DFT results

We ran GFN1-xTB (tight binding) on ordered Sn0.125Si0.875C in P3m1 and found that its electron effective mass is 0.74 m_e.

We ran LDA+U on HfVO4 in P-4m2 (remark: doubtful) and found that its electron effective mass is 0.75 m_e.

When Cd6S5Se in P3m1 is calculated with GGA-PBE, the electron effective mass is 0.10 m_e.

When ordered Mg0.5Cd0.5Al0.5Ga1.5Se4 in R3m is calculated with GGA-PBEsol, the electron effective mass is 0.08 m_e.

When InAlO3 in R3c is calculated with r²SCAN, the electron effective mass is 0.31 m_e.

We ran PBE+D3 on ordered ZnSn0.25Ge0.25Si0.5N2 in P1 and found that its electron effective mass is 0.24 m_e.

We ran r²SCAN+D3(BJ) on bismuth selenobromide in Pnma (cell parameters taken from BiSBr) and found that its electron effective mass is 0.32 m_e.

We ran GLLB-SC on ordered Si0.5Ge2.5N4 in Pm (sheared by +2.25% between the [010] and [001] axes) and found that its electron effective mass is 0.29 m_e.

We ran DFT-LDA on Cd3Mg4S4Se3 in R3m (biaxial ε_∥ = -2.4%, (11-20) plane) and found that its electron effective mass is 0.16 m_e.

We ran DFT-LDA on Ge2N2O in Cmc21 and found that its electron effective mass is 0.33 m_e.

We ran GGA-PBE on La2ScAlO6 in I4/m (biaxial ε_∥ = -0.8%, (001) plane) and found that its electron effective mass is 0.66 m_e.

We ran r²SCAN on CdSnMgO3 in P4mm (pressurized to 2 GPa) (remark: doubtful) and found that its electron effective mass is 0.40 m_e.

When c-zirconia (pressurized to 10 GPa) is calculated with GGA-PBEsol, the electron effective mass is 0.72 m_e.

When Zn3InGaO6 in R3m (biaxial ε_∥ = +3.6%, (0001) plane) is calculated with GGA-PBE, the electron effective mass is 0.18 m_e. Measurements on unstrained Zn3InGaO6 (R-3m) find an electron mass of 0.2 m_e (Seebeck coefficient against carrier density).

When KInBrI in R3m (pressurized to 1.5 GPa) is calculated with GGA-PBEsol, the electron effective mass is 0.38 m_e.

When ordered Ga0.75Al0.25P in P3m1 is calculated with r²SCAN, the electron effective mass is 0.30 m_e.

We ran GGA-PBEsol on monoclinic HfO2 in P21/c (+1.5% biaxial strain in the (001) plane) and found that its electron effective mass is 1.35 m_e.

We ran MS2 on cubic perovskite yttrium orthoaluminate and found that its electron effective mass is 0.46 m_e.

When GaAlSe3 in Cm is calculated with AM05, the electron effective mass is 0.18 m_e.

When Cd2As3I in C2/c (biaxial ε_∥ = +1.5%, (001) plane) is calculated with GGA-PBEsol, the electron effective mass is 0.26 m_e.

We ran GGA-PBE on Ba2PbHf3O9 in P4/mmm (biaxial ε_∥ = -1.5%, (110) plane) (remark: doubtful) and found that its electron effective mass is 0.56 m_e.

When YScB2N4 in Cm is calculated with rSCAN (remark: doubtful), the electron effective mass is 0.93 m_e.

When AlBN2 in P3m1 (biaxial ε_∥ = -1.5%, (0001) plane) is calculated with GGA-PBEsol, the electron effective mass is 0.95 m_e.

When YAlN2 in P3m1 is calculated with GGA-PBEsol, the electron effective mass is 0.24 m_e.

We ran DFT-LDA on KTlTeCl6 in P4/nmm and found that its electron effective mass is 0.42 m_e.

We ran r²SCAN+D3(BJ) on SnZnO2 in P4/nmm and found that its electron effective mass is 0.37 m_e.

When LuAP in P63/mmc is calculated with r²SCAN, the electron effective mass is 0.38 m_e.

We ran GGA-PBEsol on Ba2TiSnO6 in Amm2 (uniaxial strain ∥ [100]: +1.6%) and found that its electron effective mass is 0.37 m_e.

We ran DFT-LDA on Ga5AlP5As in Cm (remark: doubtful) and found that its electron effective mass is 0.24 m_e.

We ran DFT-LDA on GaB3N2P2 in P-6m2 and found that its electron effective mass is 0.35 m_e.

We ran GGA-PBE on an ultrathin sheet of ordered In0.5Ga0.5S (uniaxial strain ε_xx = +1%, x ∥ shortest lattice vector) and found that its electron effective mass is 0.24 m_e.

When K3Ta2NbO9 in P-3m1 is calculated with GGA-PBE, the electron effective mass is 0.41 m_e.